{"formula": "rhombohedral Ga1 La2 Te1", "sg": "R-3m", "xc": "SCAN+rVV10", "density of states within about 0.2 eV of the Fermi energy [states/eV per atom]": 0.591, "average vF [10⁵ m/s]": 3.823}
{"formula": "triclinic Bi2 O5 Rb2", "sg": "P1", "xc": "DFT (r2SCAN)", "remark": "doubtful: a reported test of magnetic order or of stability may not show what is said of it", "Voigt–Reuss–Hill shear modulus [GPa]": 14.80, "isotropic Young's modulus in the Voigt–Reuss–Hill (VRH) scheme [GPa]": 37.78}
{"formula": "tetragonal potassium monouranate", "sg": "I4/mmm", "xc": "SevenNet-0 (machine-learned potential)", "V/N [Å^3/atom]": 18.2, "experiment": "volume = 17.62 Å³/atom (diffraction)"}
{"formula": "triclinic Bi1 K3 O4", "sg": "P-1", "xc": "DFT (PBEsol)", "calculated E_LUMO − E_HOMO [eV]": 1.382}
{"formula": "tetragonal Sb1 Si1 V1", "sg": "P4/nmm", "case": "(100) face, 8.8-Å-thick slab", "xc": "DFT (r2SCAN)", "magnetic moment [μ_B/atom]": 0.27}
{"formula": "Ba1 In6 Ir4", "case": "slab cut parallel to the (001) plane, slab thickness of about 10 Å, indexed in the ordered cell, In atoms nearest the surface replaced with Mg", "xc": "optB88-vdW", "WF [eV]": 3.39}
{"formula": "Hf5ZrCu10", "sg": "I4mm", "xc": "BLYP", "remark": "doubtful: it includes the strain energy of another functional's geometry", "heat of formation [eV/atom]": -0.12}
{"formula": "full-Heusler MnCo2Sn", "case": "Ag_{Mn}, 25% Ag doping", "xc": "optB88-vdW", "density of states within about 0.4 eV of the Fermi energy [states/eV per atom]": 0.667, "electron spin polarization in an energy window around EF [%]": 7.19, "cell spin magnetic moment [μ_B]": 15.72, "maximum local spin moment [μ_B]": 3.081}
{"formula": "Ir8ZnSn15", "sg": "F-43m", "xc": "r2SCAN+SOC", "density of states within about 0.4 eV of the Fermi energy [states/eV per atom]": 0.431}
{"formula": "monoclinic Ca5 In2", "sg": "C2/c", "xc": "vdW-DF3-opt1", "density of states within about 0.4 eV of the Fermi energy [states/eV per atom]": 0.704}
{"formula": "TiPt7", "sg": "I4/mmm", "case": "(100) surface, 5.8 Å film", "xc": "DFT (PBEsol)", "surface formation energy [J m-2]": 2.43}
{"formula": "orthorhombic C1 Ge1 Si2", "sg": "Fmm2", "case": "(100) face, 5.2-Å-thick slab", "xc": "DFT (r2SCAN)", "surface formation energy [J m-2]": 1.28}